First-principles data

ordered SnS0.5Se0.5 (space group R-3m), (10-10) in-plane biaxial strain of -1% / GGA-PBE / mean atomic volume: 26.1 A^3/atom
zirconium germanate (space group I-4m2), at a pressure of 2 GPa / GGA-PBE / mean atomic volume: 12.7 A^3/atom; vs experiment: ZrGeO4 (I41/a) at ambient pressure: volume = 10.41 Å³/atom (diffraction)
potassium iron zirconium oxide KFeZr2O6 (space group P4/mmm) / GGA-PBEsol / mean atomic volume: 13.4 A^3/atom
Hf2Ti2CN3 (space group Cm), (001) in-plane biaxial strain of +0.8% / PET-MAD-S 1.6 (machine-learned potential) / mean atomic volume: 10.9 A^3/atom
Co4NiSi10 (space group R-3m), +1% biaxial strain in the (0001) plane / GGA-PBEsol / mean atomic volume: 12.7 A^3/atom
TiVCN (space group R3m) / GGA-PBE / mean atomic volume: 9.3 A^3/atom
SnSi3C2Ge2 (space group Cm), -1% biaxial strain in the (001) plane / GFN1-xTB (tight binding) / mean atomic volume: 16.8 A^3/atom
iron nickel oxide Fe3NiO4 (space group Pmmm), (001) in-plane biaxial strain of -1% / GGA-PBEsol / mean atomic volume: 9.4 A^3/atom
CuPt-ordered GaAs0.5Sb0.5 (space group R3m), (0001) in-plane biaxial strain of -2.25% / PET-OMat-S (machine-learned potential) / mean atomic volume: 26.0 A^3/atom
ordered In0.5Ga1.5O3 (space group R3), (0001) in-plane biaxial strain of +1.2% / GFN1-xTB (tight binding) / mean atomic volume: 11.2 A^3/atom
In2B3P5 (space group Fmm2), at 0.5 GPa / rev-vdW-DF2 / mean atomic volume: 18.8 A^3/atom
ordered Si0.5Ge0.5C7 (space group Imm2), (100) in-plane biaxial strain of +0.75% / GFN1-xTB (tight binding) / mean atomic volume: 7.2 A^3/atom
ordered Sc0.5In0.5N (space group P4/mmm) / r²SCAN / mean atomic volume: 12.1 A^3/atom
Ba2VOF6 (space group Cc) / PBE+U / mean atomic volume: 15.9 A^3/atom
Ga3Al2BN6 (space group P3m1) / PET-MAD-S 1.6 (machine-learned potential) / mean atomic volume: 10.2 A^3/atom
ordered Mg0.5Zn0.5O (space group P3m1), uniaxial [0001] strain of -1.5% / rigid-ion Morse (force field) / mean atomic volume: 11.8 A^3/atom
ordered Ge0.75Si0.25 (space group R3m), (11-20) in-plane biaxial strain of -2.4% / SevenNet-0 (machine-learned potential) / mean atomic volume: 22.1 A^3/atom
VCr (space group Pm-3m) / GGA-PBEsol / mean atomic volume: 11.9 A^3/atom
indium(III) arsenide, uniaxial [111] strain of +0.75% / GFN1-xTB (tight binding) / mean atomic volume: 28.2 A^3/atom; vs experiment: unstrained InAs (F-43m): volume = 27.79 Å³/atom (diffraction)
barium hafnium tin oxide Ba3HfSn2O9 (space group P4/mmm) / MACE-MPA-0 (machine-learned potential) / mean atomic volume: 14.7 A^3/atom
EuGaAl3 intermetallic (space group I-4m2) / GGA-PBEsol / mean atomic volume: 20.3 A^3/atom
ordered NbAs0.25P0.75 (space group Cc), Cc chemical order, 38% hetero-pairs / PET-MAD-S 1.6 (machine-learned potential) / mean atomic volume: 16.4 A^3/atom
strontium cobalt phosphide SrCo2P2 (space group I4/mmm) / vdW-DF-C09 / mean atomic volume: 15.9 A^3/atom; vs experiment: volume = 16.71 Å³/atom (diffraction)
L10 AuAg (space group P4/mmm), +1% biaxial strain in the (100) plane / EAM (force field) / mean atomic volume: 16.9 A^3/atom